Calculations on ilmenite-type MgGeO3 in R-3 (at 2.5 GPa) with PBE (remark: doubtful: the cell isn't fully relaxed) yield an atomic volume of 10.2 Å³ per atom. Experimentally, MgGeO3 (R-3) at ambient pressure has a volume of 9.67 Å³/atom (diffraction). Calculations on CuAu-ordered GaAs0.5Sb0.5 in P-4m2 (+1% strain applied along the [001] axis) with PBE yield an atomic volume of 27.0 Å³ per atom. With PBEsol, we obtain for PbHg2ZnTe4 in Aem2 an atomic volume of 35.5 Å³ per atom. Calculations on orthorhombic La2AlTaO7 in Cmmm with MACE-MPA-0 (machine-learned potential) yield an atomic volume of 14.5 Å³ per atom. With PBEsol, we obtain for hexagonal CuMg4As3 in P-6m2 an atomic volume of 21.0 Å³ per atom. Calculations on zinc-blende aluminum antimonide (ε_biax = +2% in the (111) plane) with PBEsol yield an atomic volume of 30.2 Å³ per atom. In experiments on unstrained AlSb (F-43m), the volume is 28.86 Å³/atom (diffraction). Calculations on trigonal AuCuSb2 in P-3m1 with PBE yield an atomic volume of 22.0 Å³ per atom. With PET-OMAD-S (machine-learned potential), we obtain for tetragonal Cu2InAlTe4 in I-4 (+2.4% strain applied along the [110] axis) an atomic volume of 28.6 Å³ per atom. With PBEsol, we obtain for orthorhombic Na3LiZn2S4 in Imm2 (5 GPa) an atomic volume of 17.3 Å³ per atom. Calculations on monoclinic CuInSSe in Cc with PBEsol yield an atomic volume of 22.4 Å³ per atom. Calculations on orthorhombic ordered SnS0.5Se0.5 in Pmn2_1 with rev-vdW-DF2 yield an atomic volume of 26.0 Å³ per atom. Calculations on orthorhombic Cd4Se2STe in Pmm2 (+3% strain applied along the [100] axis) with PET-OMAD-S (machine-learned potential) yield an atomic volume of 28.8 Å³ per atom. Calculations on tetragonal Ba2HfZrO6 in P4/mmm with PBEsol yield an atomic volume of 14.5 Å³ per atom. With PBE, we obtain for rhombohedral SnGeSi4N8 in R3m an atomic volume of 9.6 Å³ per atom. Calculations on rhombohedral In8TeSSe6 in R3m (ε_biax = -3% in the (0001) plane) with PET-OMat-S+D3(BJ) (machine-learned potential) yield an atomic volume of 28.6 Å³ per atom. Calculations on monoclinic NaFeSn2O6 in C2/c (ε_biax = -1.6% in the (001) plane) with MACE-MPA-0 (machine-learned potential) (remark: not the ground state) yield an atomic volume of 14.2 Å³ per atom.